As measured, CuSO4 (Pnma) has a static permittivity of 10.3 (298 K). When chalcocyanite (cupric sulfate) is calculated with PBEsol, the static dielectric constant ε_0 is 12.8.
In experiments on CoGa2O4 (spinel, Fd-3m), the static permittivity is 9.2 (single crystal, 0.2-9.2 GHz). When inverse spinel cobalt gallate (Imma, No. 74) is calculated with r2SCAN+U, with PBEsol+U's ε∞, the static dielectric constant ε_0 is 11.1.
Experimentally, Se (P3221) has a static permittivity of 8.5 (hexagonal, 300 K). We ran r2SCAN+D3 on trigonal elemental selenium (P3221, No. 154) and found that its static dielectric constant ε_0 is 11.2.
When SrS (Fm-3m) is measured, the static permittivity is 9.4. When rock-salt strontium monosulfide is calculated with r2SCAN0, the static dielectric constant ε_0 is 9.9.
In experiments on LiNbO3 (R3c), the static permittivity is 28 (single crystal, 298 K, component along modulating field). When rhombohedral lithium metaniobate (R3c, No. 161) is calculated with HSEsol, the static dielectric constant ε_0 is 35.2.
Experimentally, Na3AlF6 (P21/c) has a static permittivity of 8.13 (cryolite). We ran HSE06 on Na3AlF6 (P21/c) and found that its static dielectric constant ε_0 is 6.8.
Experiment gives Li2CO3 (C2/c) a static permittivity of 4.9 (291 K, at 0.2 MHz). When monoclinic dilithium carbonate is calculated with RPBE, the static dielectric constant ε_0 is 5.8.
In the lab, KIO4 (I41/a) shows a static permittivity of 5.09 (scheelite structure, polycrystal, 298 K). We ran revPBE on scheelite-type potassium metaperiodate and found that its static dielectric constant ε_0 is 7.6.
Experiment gives Ba3O13V4 (C2/c) a static permittivity of 9.6 (polycrystal, microwave dielectric measurement). We ran B3LYP on Ba3O13V4 (C2/c, No. 15) (remark: it relaxed far from the starting structure) and found that its static dielectric constant ε_0 is 10.3.
Measurements on NdPO4 (P21/c) find a static permittivity of 10.3 (ceramic, microwave frequency). We ran r2SCAN+D3 on NdPO4 (P21/c) and found that its static dielectric constant ε_0 is 10.6.
When CuGaS2 (I-42d) is measured, the static permittivity is 7.6. We ran r2SCAN+rVV10 on chalcopyrite copper thiogallate and found that its static dielectric constant ε_0 is 9.7.
When CsI (Pm-3m) is measured, the static permittivity is 6.31 (298 K, at 1.6 kHz). We ran HSEsol on CsCl-type caesium iodide (Pm-3m, No. 221) and found that its static dielectric constant ε_0 is 7.5.